Calculated properties

formula, symmetry, system, theory, theoretical energy gap [eV], lab value
CuAsF₄, Cmmm, -, DFT-PBEsol, 0.00, -
ordered W₀.₅Mo₀.₅Si₂, Cmme, +2% biaxial strain in the (010) plane, DFT-PBEsol, 0.00, -
MgZnSn₂O₆, R3, -, DFT-HSE06, 3.54, -
Pb₃Ge₅, Cm, -, RPBE, 0.00, -
PbSnO₃, P4mm, -, GW (G0W0@PBE), 2.58, "PbSnO3 (Fd-3m): band gap 2.8 eV (powder, UV-vis diffuse reflectance)"
chalcopyrite CuGaTe₂, -, -1.6% biaxial strain in the (001) plane, PBE0, 1.75, "unstrained CuGaTe2 (chalcopyrite, I-42d): band gap 1.23 eV"
Mg₆S₄SeTe, P3m1, -, MS2, 1.84, -
InAl₂Sb₃, P3m1, -, DFT-HSE06, 1.52, -